At the r²SCAN level, Co7Zn [P-6m2] shows a largest atomic moment of 1.90 μB, a magnetisation of 1.63 T, a size of the spin polarisation at Fermi level of 54 % and a lead of parallel spins over the best other order of 117 meV per magnetic atom.

At the r²SCAN level, V2Al [Fmmm] shows a volume of 13.9 Å³ per atom.

At the HSE06 level, CoC2PO4NH6 [P-1] shows a calculated least direct gap of 5.21 eV.

According to r²SCAN, V2MnGa [Immm] has a shear modulus of 69 GPa and a Young's modulus of 169 GPa.

According to r²SCAN, Si2Se [Imma] has an electronic permittivity by r2SCAN of 6.99.

According to r²SCAN, Hf5AgBi3(11-22) [P63/mcm] has a surface energy of 1.18 J/m².

At the r²SCAN+U level, MgVO3 [Cmcm] shows a volume of 13.9 Å³ per atom. In the lab, MgVO3 (Cmmm) shows a volume of 13.88 Å³/atom (diffraction).

At the r²SCAN level, Li2BiS3 [P-1] shows a bulk modulus of 22 GPa.

According to r²SCAN, TiCu4Al [P3m1] has a formation energy of -0.15 eV per atom.

According to r²SCAN, GaCr3S6 [P3m1] (remark: the magnetic order is undecided) has a magnetic moment of 0.15 μB per atom.

At the HSE06 level, ordered In0.75Al0.25N [I-42m] shows a calculated least direct gap of 1.48 eV.

According to r²SCAN, Sr2TeF2 [P-3m1] has a density of 4.63 g/cm³, an energy above competing phases of 111 meV/atom and a cohesive energy of 4.77 eV/atom.